{"compound": "BaZn2(BO3)2", "space_group": "P212121", "system": "wavelength: 193, thickness: 1000, diameter: 30, bias: 2, gap: HSE06, bands: semilocal", "method": "HSE06, with r2SCAN's spin-orbit correction", "calculated absorber energy bandgap (Eg) in the photodiode [eV]": 5.20}
{"compound": "Ti3SiC2 MAX phase", "method": "r²SCAN", "clean-limit λL (r2SCAN, SOC-corrected where applicable) [nm]": 54, "ξ_clean (r²SCAN, incl. spin-orbit coupling correction, if any) [nm]": 1969, "λ⟨ω²⟩ (r2SCAN, with any SOC correction) [meV²]": 604, "logarithmic average phonon frequency ω_log [meV]": 29.8}
{"compound": "La4BiSe3", "space_group": "Pmmm", "method": "r²SCAN", "Drude plasma frequency calculated with r2SCAN [eV]": 3.97, "r2SCAN square-wire resistivity ρ (w = 8 nm, T = 300 K) [μΩ cm]": 42.8, "phonon contribution to the resistivity at 77 K (Ziman formula, r2SCAN meta-GGA) [μΩ cm]": 7.55, "r2SCAN Drude scattering time τ at 300 K [fs]": 8.5, "temperature coefficient of the phonon-limited resistivity at 300 K in r2SCAN [% per K]": 0.344, "resistivity anisotropy ρ_max/ρ_min": 1.69}
{"compound": "gamma-Ca2SiO4", "space_group": "Pnma", "method": "PBE0", "remark": "without LO-TO splitting", "highest Γ-point phonon frequency [1/cm]": 940}
{"compound": "SnSe", "space_group": "I4mm", "system": "(110) surface", "method": "r2SCAN+rVV10", "surface formation energy [J/m2]": 0.32}
{"compound": "Ca3ZnO4", "space_group": "P63mc", "method": "HSE06", "calculated band gap [eV]": 3.71}
{"compound": "Gd3InO6", "space_group": "Ia-3", "method": "r2SCAN+rVV10", "modulus of rigidity (G) [GPa]": 53, "elastic modulus [GPa]": 143}
{"compound": "SrV2O5", "space_group": "Pmmn", "method": "r2SCAN with the gap of HSE06, with independent particles", "film extinction coefficient at 193 nm": 0.14, "optical constant n of the film at a wavelength of 193 nm": 2.54}
{"compound": "La2Te5", "space_group": "Cmcm", "method": "r2SCAN, with independent particles", "film extinction coefficient at 365 nm": 1.52, "optical constant n of the film at a wavelength of 365 nm": 2.89}
{"compound": "Nb4C3", "space_group": "C2/m", "method": "r²SCAN", "E_form [eV/atom]": -0.67}
{"compound": "Zn2PN3", "space_group": "Cmc21", "method": "r²SCAN", "largest eigenvalue of κ_lat (r2SCAN, phonon BTE, T = 300 K) [W/m-K]": 33.59}
{"compound": "MgSb2Se4", "space_group": "Cmc21", "method": "r2SCAN+rVV10", "volumetric mass density [g cm⁻³]": 5.14, "energy above the convex hull of competing phases [meV/atom]": -2, "cohesive energy (E_coh) [eV/atom]": 3.23}
{"compound": "Ge4TeS3", "space_group": "P-1", "system": "gap: HSE06, wavelength: 589, thickness: 500", "method": "r2SCAN+rVV10 with independent particles and HSE06's gap", "spread of the absorption onset energy E_onset between polarisations [eV]": 0.15, "α at λ = 589 nm [per μm]": 18.69, "maximum theoretical power conversion efficiency (PCE) of a solar absorber layer 500 nm thick [%]": 28.7, "electronic contribution to the relative permittivity at the independent-particle level": 12.89}
{"compound": "K5Bi2Sb2", "space_group": "C2/m", "method": "r²SCAN", "E_form [eV/atom]": -0.54}
{"compound": "(10-11)-oriented ZrMn6Ga2Sn4 surface", "space_group": "P6/mmm", "method": "r²SCAN", "surface formation energy [J/m2]": 1.03}
{"compound": "VW2C2", "space_group": "R-3m", "method": "the Boltzmann equation for a metal (r2SCAN, scaled by Ziman's formula, with PBEsol's spin-orbit correction)", "phonon-limited resistivity at 77 K from the Ziman formula (r2SCAN, including any spin-orbit correction) [μΩ cm]": 5.87}
{"compound": "K2ZnO2", "space_group": "Ibam", "system": "gap: HSE06, wavelength: 589, thickness: 500", "method": "r2SCAN with independent particles and HSE06's gap, where absorption reaches 1 per μm", "photon energy at α = 1 × 10⁴ cm⁻¹ [eV]": 3.79}
{"compound": "Mn3Zn11", "space_group": "Immm", "method": "r²SCAN", "volumetric mass density [g cm⁻³]": 7.14, "energy above the convex hull of competing phases [meV/atom]": 55, "cohesive energy (E_coh) [eV/atom]": 1.87, "density of states at the Fermi energy [per eV per atom]": 0.30}
{"compound": "CdNiP2O7", "space_group": "C2", "method": "r2SCAN+U", "average volume per atom [Å^3/atom]": 11.3}
{"compound": "Li2CuSn", "space_group": "F-43m", "method": "r²SCAN", "average volume per atom [Å^3/atom]": 15.3, "experiment": "volume = 15.49 Å³/atom (diffraction)"}
{"compound": "Cu2MgSiTe3S", "space_group": "Cm", "method": "r2SCAN+rVV10", "volumetric mass density [g cm⁻³]": 4.97, "energy above the convex hull of competing phases [meV/atom]": 88, "cohesive energy (E_coh) [eV/atom]": 3.59}
{"compound": "Sc2AsSe", "space_group": "C2/m", "method": "r²SCAN", "modulus of rigidity (G) [GPa]": 59, "elastic modulus [GPa]": 145}
{"compound": "La2Sn2O7", "space_group": "P-1", "system": "start: r²SCAN", "method": "GW (G₀W₀@r2SCAN)", "calculated band gap [eV]": 4.23, "experiment": "La2Sn2O7 (cubic, Fd-3m): optical gap = 3.93 eV (hydrothermal powder, 13 nm crystallites, from absorption edge, UV-vis diffuse reflectance)"}
{"compound": "R-Nb2O5", "method": "r2SCANh", "magnetic moment [Bohr magnetons per atom]": 0.00}